formula; space group; method; remark; result; measured
Cs8K8Pb15TcCl48; P1; r²SCAN+rVV10; the magnetic order is undecided; "largest local moment 3.77 μB; μ_0M_s 0.02 T; lowest energy among non-FM spin configurations, referenced to FM 0.0 meV per magnetic atom"; -
GdBi3; P63/mmc; r2SCAN meta-GGA; -; "largest local moment 7.16 μB; μ_0M_s 0.00 T; unsigned degree of spin polarisation at E_F 0.00 %; lowest energy among non-FM spin configurations, referenced to FM -13 meV per magnetic atom"; -
Magnéli phase V5O9; -; r²SCANh; -; "largest local moment 1.45 μB; μ_0M_s 0.58 T; lowest energy among non-FM spin configurations, referenced to FM 3 meV per magnetic atom"; -
Mn5Co24; I-43m; r2SCAN meta-GGA; -; "largest local moment 3.71 μB; μ_0M_s 2.20 T; unsigned degree of spin polarisation at E_F 69 %; lowest energy among non-FM spin configurations, referenced to FM 23 meV per magnetic atom"; -
Nd10In3Te3; P-62m; r²SCAN+rVV10; "4f moments left out; the magnetic order is undecided"; "largest local moment 0.15 μB; μ_0M_s 0.01 T; unsigned degree of spin polarisation at E_F 4 %; lowest energy among non-FM spin configurations, referenced to FM -2 meV per magnetic atom"; -
Mn3FeS6; R-3; r²SCAN+rVV10; -; "largest local moment 3.79 μB; μ_0M_s 0.47 T; unsigned degree of spin polarisation at E_F 100 %; lowest energy among non-FM spin configurations, referenced to FM -150 meV per magnetic atom"; -
Al7RhRu8O32; P-1; r2SCAN meta-GGA; the magnetic order is undecided; "largest local moment 1.39 μB; μ_0M_s 0.00 T; unsigned degree of spin polarisation at E_F 0.00 %"; -
antiperovskite Mn3InN; Pm-3m; r2SCAN meta-GGA; -; "largest local moment 3.31 μB; μ_0M_s 0.59 T; unsigned degree of spin polarisation at E_F 12 %; lowest energy among non-FM spin configurations, referenced to FM -101 meV per magnetic atom"; saturation moment per atom = 0.618 μB (perovskite, ferromagnetic, per Mn atom)
Ca8Mo15SbO32; C2; r²SCAN+U; -; "largest local moment 1.77 μB; μ_0M_s 0.05 T; lowest energy among non-FM spin configurations, referenced to FM -72 meV per magnetic atom"; -
Ba3MnNb2O9; P-3m1; r2SCAN meta-GGA; -; "largest local moment 4.17 μB; μ_0M_s 0.00 T; lowest energy among non-FM spin configurations, referenced to FM -7 meV per magnetic atom"; ordered moment = 4.91 μB (for Mn, 1.5 K, neutron powder diffraction), saturation moment per atom = 0.3267 μB (polycrystal, in a saturating field, 1.5 K, dc magnetization up to 35 T)
Gd2GeB2O8; P21/c; r2SCAN meta-GGA; the magnetic order is undecided; "largest local moment 6.88 μB; μ_0M_s 0.00 T; lowest energy among non-FM spin configurations, referenced to FM -1 meV per magnetic atom"; -
InCrO3; R3c; r2SCAN meta-GGA; -; "largest local moment 2.42 μB; μ_0M_s 0.00 T; lowest energy among non-FM spin configurations, referenced to FM -1 meV per magnetic atom"; InCrO3 (Pnma): ordered moment = 2.5 μB (for Cr, 1.5 K, neutron powder diffraction)
Ni2MnAl; Fm-3m; r²SCAN+rVV10; -; "largest local moment 3.61 μB; μ_0M_s 1.17 T; unsigned degree of spin polarisation at E_F 56 %; lowest energy among non-FM spin configurations, referenced to FM 48 meV per magnetic atom"; -
Ti5TaC3; P-3m1; r2SCAN meta-GGA; the magnetic order is undecided; "largest local moment 0.06 μB; μ_0M_s 0.04 T; unsigned degree of spin polarisation at E_F 29 %; lowest energy among non-FM spin configurations, referenced to FM 2 meV per magnetic atom"; -
Sc5Ga2Sb2; Cmce; r2SCAN meta-GGA; the magnetic order is undecided; "largest local moment 0.17 μB; μ_0M_s 0.05 T; unsigned degree of spin polarisation at E_F 53 %; lowest energy among non-FM spin configurations, referenced to FM 1 meV per magnetic atom"; -
GdNiO2; C2/m; HSE06 hybrid DFT; -; "largest local moment 6.88 μB; μ_0M_s 0.00 T; lowest energy among non-FM spin configurations, referenced to FM -6 meV per magnetic atom"; -
CuSi23O48; C2; r²SCAN0; the magnetic order is undecided; "largest local moment 1.21 μB; μ_0M_s 0.04 T"; -
Co2TiSi; Fm-3m; r2SCAN meta-GGA; -; "largest local moment 1.17 μB; μ_0M_s 0.50 T; unsigned degree of spin polarisation at E_F 100 %; lowest energy among non-FM spin configurations, referenced to FM 145 meV per magnetic atom"; saturation moment per atom = 0.49 μB (L2_1)
UHfN2; R-3m; r2SCAN meta-GGA; the magnetic order is undecided; "largest local moment 1.63 μB; μ_0M_s 0.47 T; unsigned degree of spin polarisation at E_F 8 %; lowest energy among non-FM spin configurations, referenced to FM 4 meV per magnetic atom"; -
Ac5Tc2O12; C2/m; r2SCAN meta-GGA; -; "largest local moment 1.14 μB; μ_0M_s 0.00 T; lowest energy among non-FM spin configurations, referenced to FM -82 meV per magnetic atom"; -
CaFeAsO5; P-1; r²SCAN+U; -; "largest local moment 3.75 μB; μ_0M_s 0.00 T; lowest energy among non-FM spin configurations, referenced to FM -19.7 meV per magnetic atom"; -
Cr3GeC; Cmcm; r2SCAN meta-GGA; -; "largest local moment 1.99 μB; μ_0M_s 0.00 T; unsigned degree of spin polarisation at E_F 0.00 %; lowest energy among non-FM spin configurations, referenced to FM -115 meV per magnetic atom"; -
Y8TcSi7O28; Cm; r²SCAN0; the magnetic order is undecided; "largest local moment 0.52 μB; μ_0M_s 0.02 T"; -
Co13Pt3; P-6m2; r2SCAN meta-GGA; -; "largest local moment 2.06 μB; μ_0M_s 1.59 T; unsigned degree of spin polarisation at E_F 68 %; lowest energy among non-FM spin configurations, referenced to FM 124 meV per magnetic atom"; -
Co11RhGa24; I4/mmm; r2SCAN meta-GGA; the magnetic order is undecided; "largest local moment 0.31 μB; μ_0M_s 0.04 T; unsigned degree of spin polarisation at E_F 5 %; lowest energy among non-FM spin configurations, referenced to FM 2 meV per magnetic atom"; -
SrFe2(P2O7)2; P-1; HSE06 hybrid DFT; -; "largest local moment 4.09 μB; μ_0M_s 0.00 T; lowest energy among non-FM spin configurations, referenced to FM -11 meV per magnetic atom"; -
Y8V7MoO32; I-4; B3LYP; the magnetic order is undecided; "largest local moment 0.44 μB; μ_0M_s 0.02 T"; -
La7InAl7TiO24; P1; r²SCANh; the magnetic order is undecided; "largest local moment 0.69 μB; μ_0M_s 0.03 T; lowest energy among non-FM spin configurations, referenced to FM 0.0 meV per magnetic atom"; -
YFeGe2O7; C2/m; r²SCAN+U; -; "largest local moment 4.01 μB; μ_0M_s 0.00 T; lowest energy among non-FM spin configurations, referenced to FM -18 meV per magnetic atom"; -
Ni3(AsO4)2; P21/c; r²SCAN+U; the magnetic order is undecided; "largest local moment 1.71 μB; μ_0M_s 0.16 T; lowest energy among non-FM spin configurations, referenced to FM -12 meV per magnetic atom"; -
InVCl3; P63cm; r²SCAN+rVV10; -; "largest local moment 2.36 μB; μ_0M_s 0.00 T; lowest energy among non-FM spin configurations, referenced to FM -150 meV per magnetic atom"; -
La16Al13; P-62m; r2SCAN meta-GGA; the magnetic order is undecided; "largest local moment 0.12 μB; μ_0M_s 0.01 T; unsigned degree of spin polarisation at E_F 4 %; lowest energy among non-FM spin configurations, referenced to FM 2 meV per magnetic atom"; -